First-principles data

Task: estimate the optB88-vdW result for Au2AgSn (No. 187) (remark: doubtful: it includes the strain energy of another functional's geometry).
Answer: enthalpy of formation 0.0 eV atom⁻¹

Task: estimate the MACE-MPA-0 (machine-learned potential) result for a 2D slab of Ga6Te3Se2S.
Answer: enthalpy of formation -0.5 eV atom⁻¹

Task: estimate the DFT (PBE) result for ZnIn2 (No. 140).
Answer: enthalpy of formation 0.0 eV atom⁻¹

Q: What does PBE+D3 give for ordered Sn0.5Ge0.25Si0.25 (No. 160)?
A: The enthalpy of formation is 0.1 eV atom⁻¹.

Q: What does SevenNet-l3i5+D3(BJ) (machine-learned potential) give for a 2D slab of HfSnPt2S8?
A: The enthalpy of formation is -0.6 eV atom⁻¹.

Q: What does MACE-MPA-0 (machine-learned potential) give for a 2D slab of 3R-NbS2 (1 layer thick) (remark: doubtful: it includes the strain energy of another functional's geometry)?
A: The enthalpy of formation is -1.0 eV atom⁻¹.

Q: What does DFT (PBEsol) give for TiVO4 (No. 7)?
A: The enthalpy of formation is -2.8 eV atom⁻¹.

Task: estimate the MACE-MPA-0 (machine-learned potential) result for a 2D slab of Hf2TiSe3Te3 (No. 8) (1 layer thick) (remark: doubtful: it includes the strain energy of another functional's geometry).
Answer: enthalpy of formation -1.0 eV atom⁻¹

Task: estimate the DFT (LDA) result for LaYTe6 (No. 38).
Answer: enthalpy of formation -1.0 eV atom⁻¹

Task: estimate the DFT (PBEsol) result for Al3InP2As2 (Pm).
Answer: enthalpy of formation -0.4 eV atom⁻¹

Q: What does PBE+D3(BJ) give for ordered InTe0.25Se0.5S0.25 (No. 6)?
A: The enthalpy of formation is -0.4 eV atom⁻¹.

Q: What does DFT (r2SCAN) give for a 2D slab of Al5GaSe6?
A: The enthalpy of formation is -0.8 eV atom⁻¹.

Experimentally, WO3 (P21/c) has a formation enthalpy of -2.1839 eV/atom (298 K, yellow form).
Q: What does DFT (PBE) give for WO3 (No. 167)?
A: The enthalpy of formation is -2.1 eV atom⁻¹.

Q: What does DFT (LDA) give for SnPbGe2Se4 (Pm)?
A: The enthalpy of formation is -0.3 eV atom⁻¹.

Q: What does DFT (PBE) give for ordered Ta0.2Nb0.8N (No. 187) (remark: doubtful: it includes the strain energy of another functional's geometry)?
A: The enthalpy of formation is -1.2 eV atom⁻¹.

Experimentally, Li3N (P6/mmm) has a formation enthalpy of -166.1 kJ/mol (powder, high-temperature oxide melt drop solution calorimetry).
Task: estimate the DFT (r2SCAN) result for Li3N (No. 191) (remark: doubtful: it includes the strain energy of another functional's geometry).
Answer: enthalpy of formation -0.4 eV atom⁻¹

Q: What does MACE-MPA-0+D3(BJ) (machine-learned potential) give for a 2D slab of ordered InTe0.5Se0.5 (No. 160) (1 layer thick)?
A: The enthalpy of formation is -0.3 eV atom⁻¹.

Q: What does SevenNet-0 (machine-learned potential) give for BiSi2NbO8 (No. 119)?
A: The enthalpy of formation is -2.3 eV atom⁻¹.

Q: What does DFT (PBE) give for ScNb3Re2 (No. 44)?
A: The enthalpy of formation is -0.1 eV atom⁻¹.

Task: estimate the DFT (PBEsol) result for ordered Hf0.75Ti0.25 (No. 44).
Answer: enthalpy of formation 0.0 eV atom⁻¹

Q: What does DFT (PBE) give for VMoNi4 (No. 12)?
A: The enthalpy of formation is -0.2 eV atom⁻¹.

Task: estimate the MACE-MPA-0 (machine-learned potential) result for ordered Hf0.5Ti0.5N (No. 59).
Answer: enthalpy of formation -1.7 eV atom⁻¹

Q: What does DFT (PBE) give for Al3V3C4O4 (No. 6)?
A: The enthalpy of formation is -1.0 eV atom⁻¹.

Task: estimate the r2SCAN+D3(BJ) result for ZrSnS4 (P2/m).
Answer: enthalpy of formation -1.2 eV atom⁻¹